{"formula": "Hf2PbCaO6", "sg": "Pmm2, #25", "xc": "DFT (PBEsol)", "mean atomic volume [Å3/atom]": 13.8}
{"formula": "ZrTi4N5", "sg": "R-3m", "case": "+0.8% biaxial strain in the (10-10) plane", "xc": "PET-OMat-S (machine-learned potential)", "mean atomic volume [Å3/atom]": 10.2}
{"formula": "CuAu-ordered Al0.5In0.5As", "case": "[110] axis strained uniaxially by -0.8%", "xc": "GW (G0W0 from PBE)", "theoretical bandgap [eV]": 1.17}
{"formula": "titanic chloride (TiCl4)", "sg": "P2/c, #13", "case": "(001)-plane biaxial strain: -1.6%", "xc": "PBE+D3(BJ)", "theoretical bandgap [eV]": 2.38}
{"formula": "aluminium antimonide (AlSb)", "xc": "LAK", "mean atomic volume [Å3/atom]": 30.8, "measured": "volume = 28.86 Å³/atom (diffraction)"}
{"formula": "Na4SeSO8", "sg": "F222, #22", "case": "[100] axis strained uniaxially by -1.2%", "xc": "DFT (r2SCAN)", "remark": "doubtful", "hole eff. mass (directional harmonic avg.) [m0]": 4.945}
{"formula": "cubic perovskite MoCaO3", "case": "lattice fixed to that of SrMoO3", "xc": "WC", "theoretical bandgap [eV]": 0.00}
{"formula": "NbZr3Hf2N6", "sg": "P3m1, #156", "xc": "DFT (PBE)", "theoretical bandgap [eV]": 0.00}
{"formula": "RuNbSr2O6", "sg": "I4/m, #87", "xc": "MACE-MPA-0 (machine-learned potential)", "mean atomic volume [Å3/atom]": 13.1}
{"formula": "HfO2", "sg": "P42/nmc", "case": "+2% biaxial strain in the (001) plane, other dimensions held", "xc": "DFT (PBE)", "strain energy per atom [meV per atom]": 15.36, "⟨σ∥⟩ (tension positive) [GPa]": 10.78}
{"formula": "AlCu2Ru", "sg": "Fm-3m, #225", "xc": "DFT (r2SCAN)", "mean atomic volume [Å3/atom]": 12.7}
{"formula": "Ni3PtGeSi3", "sg": "Pm, #6", "xc": "PET-OMat-S (machine-learned potential)", "mean atomic volume [Å3/atom]": 13.3}
{"formula": "TiRuSr2O6", "sg": "I4/m, #87", "xc": "MACE-MPA-0 (machine-learned potential)", "mean atomic volume [Å3/atom]": 12.5}
{"formula": "Cu3IrW2Ti2", "sg": "I4mm, #107", "xc": "DFT (r2SCAN)", "remark": "doubtful: it includes the strain energy of another functional's geometry", "formation energy [eV atom⁻¹]": -0.03}
{"formula": "CrHf3C2N2", "sg": "P4mm, #99", "case": "(001)-plane biaxial strain: +0.5%", "xc": "PET-OMat-S (machine-learned potential)", "mean atomic volume [Å3/atom]": 11.7}
{"formula": "NbTaNa2O6", "sg": "R3, #146", "case": "+1.5% axial strain along [0001] at fixed cross-section", "xc": "SevenNet-l3i5 (machine-learned potential)", "strain energy per atom [meV per atom]": 1.531, "uniaxial stress (tension positive) [GPa]": 2.609}
{"formula": "orthorhombic nickel monosilicide", "sg": "Pnma, #62", "xc": "DFT (r2SCAN)", "DOS within ~0.2 eV of EF [states/eV per atom]": 0.237}
{"formula": "Ca2OF2", "sg": "Cmmm, #65", "xc": "DFT (PBEsol)", "remark": "without LO-TO splitting", "maximum zone-center phonon frequency (no LO-TO splitting) [cm^-1]": 580}
{"formula": "AgScCl4", "sg": "P2/m, #10", "xc": "PBE+D3(BJ)", "lowest zone-center optical phonon frequency (negative if imaginary) [cm^-1]": 30.18, "ε∞ (isotropic average)": 3.758, "direction-averaged n(0)": 1.939}
{"formula": "CoMg2O3", "sg": "Immm, #71", "xc": "DFT (r2SCAN)", "largest single-site spin moment (m_max) [Bohr magnetons]": 2.620}
{"formula": "Zn3Ti2Sb4", "sg": "P-43m, #215", "case": "at 1 GPa", "xc": "DFT (PBE)", "mean atomic volume [Å3/atom]": 26.7}
{"formula": "Nb2Hf3C5", "sg": "R-3m, #166", "case": "(0001)-plane biaxial strain: +0.8%", "xc": "DFT-LDA", "DOS within ~0.2 eV of EF [states/eV per atom]": 0.254, "strain energy per atom [meV per atom]": 2.692, "⟨σ∥⟩ (tension positive) [GPa]": 4.725}
{"formula": "Ba2MnHgS4", "sg": "P4/mmm", "case": "spins alternating (001) planes", "xc": "DFT (PBE)", "mean atomic volume [Å3/atom]": 30.2}
{"formula": "TiCuO2", "sg": "R3m, #160", "xc": "DFT (r2SCAN)", "density [g cm⁻³]": 5.916, "average nearest-neighbour interatomic distance [Å]": 2.106, "unit cell dimension a [Å]": 2.906, "unit-cell edge length c [Å]": 16.52, "average nearest-neighbor distance at the 6-coordinate Cu site [Å]": 2.310}
{"formula": "TiNiSi2", "sg": "P4/mmm", "case": "+1.5% biaxial strain in the (010) plane", "xc": "DFT (PBEsol)", "mean atomic volume [Å3/atom]": 12.6}
{"formula": "SnTiBiLiO6", "sg": "R3, #146", "case": "[11-20] axis strained uniaxially by +0.75%", "xc": "HSEsol", "theoretical min. direct gap [eV]": 3.607}
{"formula": "MoWTe2S2", "case": "nanosheet", "xc": "DFT (r2SCAN)", "theoretical bandgap [eV]": 0.00}
{"formula": "TaW4GeSi9", "sg": "I4mm", "case": "+1% biaxial strain in the (001) plane", "xc": "PW91", "DOS within ~0.4 eV of EF [states/eV per atom]": 0.196}
{"formula": "Ta2W3CN4", "sg": "Amm2", "case": "-0.5% uniaxial strain along [001]", "xc": "revPBE", "DOS within ~0.2 eV of EF [states/eV per atom]": 0.326}
{"formula": "Hf2CaSr2O7", "sg": "I4mm, #107", "xc": "DFT (PBE)", "formation energy [eV atom⁻¹]": -3.26}
{"formula": "KLaSn2O6", "sg": "I-42m", "xc": "vdW-DF-cx", "remark": "doubtful: it includes the strain energy of another functional's geometry", "formation energy [eV atom⁻¹]": -2.23}
{"formula": "Li6O2ClBr", "sg": "P4/mmm", "xc": "DFT (PBEsol)", "low-frequency dielectric constant": 13.6}